Q: What does r²SCAN give for MgCu2-type LuAl2 (remark: without LO-TO splitting)?
A: The highest-frequency Γ mode without LO–TO splitting is 430 cm⁻¹.

Q: What does GGA-PBEsol give for ZrS2 (space group Fd-3m) (remark: without LO-TO splitting)?
A: The highest-frequency Γ mode without LO–TO splitting is 328 cm⁻¹.
In the lab, ZrS2 (1T trigonal (phase I), P-3m1) shows a highest zone-centre phonon of 332.7 cm⁻¹ (powder, Raman scattering).

Q: What does r²SCAN give for Ba3Sn2O7 (space group I4/mmm) (remark: without LO-TO splitting)?
A: The highest-frequency Γ mode without LO–TO splitting is 658 cm⁻¹.

Task: estimate the GGA-PBEsol result for BaLuO2I (space group Cmcm, No. 63) (on the lattice of BaBiO2I) (remark: without LO-TO splitting).
Answer: highest-frequency Γ mode without LO–TO splitting 585 cm⁻¹

Q: What does GGA-PBEsol give for NaNbO2 (space group P63/mmc) (remark: without LO-TO splitting)?
A: The highest-frequency Γ mode without LO–TO splitting is 685 cm⁻¹.

Task: estimate the MACE-MPA-0 (machine-learned potential) result for GaBNP (space group P3m1) (at 10 GPa) (remark: without LO-TO splitting).
Answer: highest-frequency Γ mode without LO–TO splitting 624 cm⁻¹

Task: estimate the GGA-PBEsol result for C11b molybdenum digermanide (remark: without LO-TO splitting).
Answer: highest-frequency Γ mode without LO–TO splitting 268 cm⁻¹

Q: What does PET-OMat-S (machine-learned potential) give for K2IrMoO6 (space group P4/mmm) (remark: without LO-TO splitting)?
A: The highest-frequency Γ mode without LO–TO splitting is 732 cm⁻¹.

Q: What does MACE-MPA-0 (machine-learned potential) give for InSc2AlN4 (space group P3m1, No. 156) (remark: without LO-TO splitting)?
A: The highest-frequency Γ mode without LO–TO splitting is 703 cm⁻¹.

Q: What does GGA-PBEsol give for fluorite-type tin dioxide (remark: without LO-TO splitting)?
A: The highest-frequency Γ mode without LO–TO splitting is 517 cm⁻¹.
When SnO2 (rutile, P42/mnm) is measured, the highest zone-centre phonon is 779.2 cm⁻¹ (powder, Raman).

Task: estimate the SevenNet-0 (machine-learned potential) result for NaV4BiO8 (space group R3m, No. 160) (remark: doubtful: it relaxed to a cell whose proportions differ from the given one's by over 8%; without LO-TO splitting).
Answer: highest-frequency Γ mode without LO–TO splitting 611 cm⁻¹

Q: What does GGA-PBEsol give for cinnabar mercury telluride (at 4 GPa) (remark: without LO-TO splitting)?
A: The highest-frequency Γ mode without LO–TO splitting is 165 cm⁻¹.
Experimentally, HgTe (zinc blende, F-43m) has a highest zone-centre phonon of 116 cm⁻¹ (film, 1.5 K, resonant Raman scattering).

Q: What does LDA give for PtCu3 (space group Pm-3m) (remark: without LO-TO splitting)?
A: The highest-frequency Γ mode without LO–TO splitting is 257 cm⁻¹.

Q: What does GGA-PBE give for CsCu2Br3 (space group Cmcm, No. 63) (-3.6% biaxial strain in the (001) plane, other dimensions held) (remark: without LO-TO splitting)?
A: The highest-frequency Γ mode without LO–TO splitting is 207 cm⁻¹.

Task: estimate the PET-OMat-S (machine-learned potential) result for CuMnV2Te7 (space group C2, No. 5) (remark: doubtful: it relaxed to a cell whose proportions differ from the given one's by over 8%; without LO-TO splitting).
Answer: highest-frequency Γ mode without LO–TO splitting 257 cm⁻¹

Q: What does PET-MAD-S 1.6 (machine-learned potential) give for SiGeO4 (space group I4_1md, No. 109) (-1% uniaxial strain along [001]) (remark: without LO-TO splitting)?
A: The highest-frequency Γ mode without LO–TO splitting is 900 cm⁻¹.

Task: estimate the SevenNet-0 (machine-learned potential) result for MoHfCN (space group I-4m2, No. 119) (remark: without LO-TO splitting).
Answer: highest-frequency Γ mode without LO–TO splitting 645 cm⁻¹

Q: What does EAM (force field) give for MoCoAl10 (space group R-3) (remark: doubtful: it relaxed to a cell whose proportions differ from the given one's by over 8%; without LO-TO splitting)?
A: The highest-frequency Γ mode without LO–TO splitting is 298 cm⁻¹.

Q: What does GFN1-xTB (tight binding) give for NiSi2 (nickel disilicide) (space group Fm-3m, No. 225) (+0.75% shear strain between [001] and [110]) (remark: without LO-TO splitting)?
A: The highest-frequency Γ mode without LO–TO splitting is 189 cm⁻¹.

Q: What does MACE-MPA-0 (machine-learned potential) give for Ca2AuN (space group Fm-3m) (remark: without LO-TO splitting)?
A: The highest-frequency Γ mode without LO–TO splitting is 214 cm⁻¹.

Task: estimate the r²SCAN result for α-quartz SiO2 (space group P3221) (remark: without LO-TO splitting).
Answer: highest-frequency Γ mode without LO–TO splitting 1163 cm⁻¹
As measured, SiO2 (P3221) has a highest zone-centre phonon of 1157 cm⁻¹ (1.5 K, infrared reflectivity fit).

Q: What does GGA-PBEsol give for MgZnSe2 (space group P3m1, No. 156) (remark: without LO-TO splitting)?
A: The highest-frequency Γ mode without LO–TO splitting is 292 cm⁻¹.

Task: estimate the GGA-PBE result for rock-salt potassium chloride (space group Fm-3m, No. 225) (remark: without LO-TO splitting).
Answer: highest-frequency Γ mode without LO–TO splitting 127 cm⁻¹
Experimentally, KCl (Fm-3m) has a highest zone-centre phonon of 145.4 cm⁻¹.

Q: What does r²SCAN give for B1 cadmium sulfide (+4.5% biaxial strain in the (001) plane) (remark: without LO-TO splitting)?
A: The highest-frequency Γ mode without LO–TO splitting is 211 cm⁻¹.
Experimentally, CdS (F-43m) has a highest zone-centre phonon of 246 cm⁻¹ (film, 4.1 nm, 100 K, in situ resonant Raman).